Simulation summary

Compound  Space group  Case  Theory  Remark  Result  lab value
Cu1 Ga1 Se4 Zn2  R3m, no. 160  -  r2SCAN  -  unit-cell parameter a 4.015 Å; unit cell dimension c 39.03 Å; calculated density 5.302 g/cm3; average distance from each atom to its closest neighbor 2.407 Å; d_min(Se–first shell) 2.354 Å; largest Se–ligand distance in the first coordination shell 2.635 Å  -
γ-TiCu  P4/nmm  -  PBE  -  lowest optical phonon frequency at Γ (imaginary shown as negative) 172.3 cm-1  -
CoAl4  Ccce  -  LDA  -  calculated band gap 0.00 eV  -
Hf1 O8 Zr3  P-4m2, no. 115  -  PET-OMAD-S (machine-learned potential)  -  atomic volume 11.0 A^3/atom  -
Ge1 Sb4 Sn1 Te8  -  sheet, -1.6% uniaxial strain in its plane, at right angles to a shortest lattice vector  HSE06  -  calculated band gap 0.37 eV  -
In3Ga2AlN6  P3m1  -  HSE06  -  calculated Eg (direct) 1.211 eV  -
Hg1 Te2 Zn1  P-4m2, no. 115  -4.5% uniaxial strain along [001], other dimensions held  Stillinger-Weber (force field)  -  lowest optical phonon frequency at Γ (imaginary shown as negative) 67.30 cm-1  -
Al7 As2 N2 P3  Imm2, no. 44  -  PET-OMat-S (machine-learned potential)  -  atomic volume 17.9 A^3/atom  -
Al1 Ga2 P3  P3m1, no. 156  on the lattice of Ga2AlAs3  PET-MAD-S 1.6+D3(BJ) (machine-learned potential)  -  bulk modulus B 51 GPa  -
As1 In3 P2  P3m1, no. 156  -  LDA  -  unit-cell parameter a 4.166 Å; unit cell dimension c 10.21 Å; calculated density 5.210 g/cm3; average distance from each atom to its closest neighbor 2.536 Å; d_min(As–first shell) 2.577 Å; largest As–ligand distance in the first coordination shell 2.602 Å  -
Al3 As3 In1 P1  Pm, no. 6  -2.4% uniaxial strain along [001]  PBEsol  -  calculated band gap 1.12 eV  -
Mo1 Se4 W1  P-6m2, no. 187  -  LDA  -  atomic volume 19.5 A^3/atom  -
Al2 As1 P1  P-4m2, no. 115  -  PBE  -  lowest optical phonon frequency at Γ (imaginary shown as negative) 120.9 cm-1; average high-frequency dielectric constant 8.798  -
Ga1 In2 Sb4 Tl1  Pm, no. 6  -  PET-OMat-S (machine-learned potential)  -  atomic volume 35.4 A^3/atom  -
Ce1 Ni4 Si1  Cmmm, no. 65  -  PBE  -  largest Ce–ligand distance in the first coordination shell 3.241 Å  -
Ge1 Mg2 O6 Si1  R3, no. 146  +1.5% biaxial strain in the (0001) plane, other dimensions held  PBEsol  -  calculated Eg (direct) 4.615 eV  -
Cd1 Mg1 O3 Zn1  Cm, no. 8  -  PBEsol  -  atomic volume 13.2 A^3/atom  -
Ga3 In1 P4  R3m, no. 160  -1.5% biaxial strain in the (0001) plane  PBEsol  -  calculated band gap 1.08 eV  -
SiGa  F-43m  -  PET-OMAD-S (machine-learned potential)  -  C11 59.91 GPa; C12 64.15 GPa; C44 -21.73 GPa  -
Cd1 Se2 Zn1  R3m, no. 160  +2% biaxial strain in the (0001) plane  PBEsol  -  unit-cell parameter a 4.214 Å; unit cell dimension c 20.14 Å; calculated density 5.398 g/cm3; average distance from each atom to its closest neighbor 2.504 Å; d_min(Zn–first shell) 2.437 Å; largest Zn–ligand distance in the first coordination shell 2.529 Å  -
Hf1 Mg2 O6 Zr1  Fm-3m, no. 225  -  PBEsol  -  enthalpy of formation -2.59 eV per atom  -
Cu1 Li3  Pm-3m, no. 221  on the lattice of Au3Cu  PBE  -  average distance from each atom to its closest neighbor 2.858 Å; mean bond length between the Li site and its 12 nearest neighbours 2.858 Å  -
karrooite (MgTi2O5)  Cmcm, no. 63  -  PBE  -  largest Mg–ligand distance in the first coordination shell 2.226 Å  -
Cs2 O6 S2 Zn1  R-3m, no. 166  -  MACE-MPA-0+D3(BJ) (machine-learned potential)  -  C44 15.65 GPa; polycrystalline Poisson's ratio ν (Hill average) 0.337; polycrystalline longitudinal sound velocity 4.003 km/s; shear sound speed (polycrystalline) 1.984 km/s; elastic-constant Debye temperature TD 257.0 K  -
Pb2ZrTiO6  P4mm  -  LDA  -  calculated band gap 2.39 eV  -
Cl1 F1 Na6 O8 Se2  Fm-3m, no. 225  on the lattice of Na6S2O8FCl  MS2  -  electron band mass 0.54 m_0  -
Al6 C10 Hf3 Ta3  P-3m1, no. 164  -  PBEsol  -  atomic volume 11.4 A^3/atom  -
S2 Se4 Sn3  P3m1, no. 156  +1.5% uniaxial strain along [1-100], other dimensions held  PBE+D3(BJ)  -  electron band mass 0.30 m_0  -
3C-SiC  -  -  WC  -  calculated Eg (direct) 4.458 eV  smallest direct gap = 6.0 eV (3C, 298 K)
Ga1 O6 Y3  Cmc21, no. 36  +0.5% uniaxial strain along [001]  PBEsol  -  unit-cell parameter a 8.780 Å; unit cell dimension b 11.01 Å; unit cell dimension c 5.407 Å; calculated density 5.495 g/cm3; average distance from each atom to its closest neighbor 2.031 Å; d_min(Ga–first shell) 1.841 Å  Ga1 O6 Y3 (Cmc21): a = 8.843, b = 11.098, c = 5.398 Å (powder, 295 K, X-ray diffraction, on the paper's own axes)
PdIn  R-3m  -  PBE  -  atomic volume 19.0 A^3/atom  -
Ge1 Si1  P-6m2, no. 187  +1.6% biaxial strain in the (10-10) plane  CHGNet 0.3.0 (machine-learned potential)  without LO-TO splitting  highest Γ-point phonon frequency 346 cm-1  Si0.5Ge0.5 (diamond-type random alloy, Fd-3m): highest zone-centre phonon = 490 cm⁻¹ (film, 300 K, Raman scattering)